Computed values

PtPd3 in Cmmm was studied in EAM (force field), where its lowest optical phonon at the zone centre (negative if imaginary) equals 83.10 cm⁻¹.
WH in P63/mmc (-4.5% biaxial strain in the (0001) plane) was studied in HISS+SOC, where its lowest optical phonon at the zone centre (negative if imaginary) equals 162.4 cm⁻¹.
Ga3AlSb4 in Amm2 (-1.2% uniaxial strain along [001]) was studied in PET-OMAD-S (machine-learned potential), where its lowest optical phonon at the zone centre (negative if imaginary) equals 41.32 cm⁻¹.
Within DFT (r2SCAN), BaCu3O4 in Cmmm (+1% biaxial strain in the (010) plane) is found to have a lowest optical phonon at the zone centre (negative if imaginary) of 105.6 cm⁻¹.
1T-platinum diselenide in P-3m1 (+1.5% uniaxial strain along [11-20], other dimensions held) was studied in HSE06+D3(BJ) (remark: doubtful: it relaxed to a cell whose proportions differ from the given one's by over 8%), where its lowest optical phonon at the zone centre (negative if imaginary) equals 183.2 cm⁻¹.
Within PET-OMAD-S (machine-learned potential), In3AlSbAs3 in Pmm2 is found to have a lowest optical phonon at the zone centre (negative if imaginary) of 49.19 cm⁻¹.
Within DFT (r2SCAN), InGa2Al3P6 in Pmm2 is found to have a lowest optical phonon at the zone centre (negative if imaginary) of 71.18 cm⁻¹, a mean lattice thermal conductivity at 300 K of 30.27 W/(m K) and a mean lattice thermal conductivity at 300 K with a single isotope of each element of 30.75 W/(m K).
Within DFT-PBEsol, Ca3CoC4 in C2/m (+1% biaxial strain in the (100) plane) is found to have a lowest optical phonon at the zone centre (negative if imaginary) of 74.26 cm⁻¹.
Within BEEF-vdW, Cs2AuBr in P4/mmm (on the lattice of Cs2AuCl) is found to have a lowest optical phonon at the zone centre (negative if imaginary) of 38.58 cm⁻¹.
In experiments on PbMoO4 (I41/a) at ambient pressure, the thermal conductivity is 1.5 W/(m K) (295 K, quoted from Pinnow et al.), the thermal conductivity is 1.5 W/(m K) (same along a and c) and the thermal conductivity is 1.5 W/(m K) (along c). wulfenite (PbMoO4) in I41/a (at 12 GPa) was studied in DFT-PBEsol, where its lowest optical phonon at the zone centre (negative if imaginary) equals 51.85 cm⁻¹, its mean lattice thermal conductivity at 300 K equals 1.848 W/(m K), its lattice thermal conductivity across the c axis at 300 K equals 1.918 W/(m K), its lattice thermal conductivity along the c axis at 300 K equals 1.708 W/(m K) and its mean lattice thermal conductivity at 300 K with a single isotope of each element equals 1.851 W/(m K).
Within MACE-MPA-0 (machine-learned potential), MnPtO4 in I4_1md is found to have a lowest optical phonon at the zone centre (negative if imaginary) of 82.50 cm⁻¹.
ScInGa2N4 in I-4 (on the lattice of YInGa2N4) was studied in DFT (r2SCAN), where its lowest optical phonon at the zone centre (negative if imaginary) equals 156.3 cm⁻¹, its mean electronic relative permittivity equals 6.368, its long-wavelength refractive index (mean over directions) equals 2.523 and its birefringence (extraordinary less ordinary index) equals -0.050.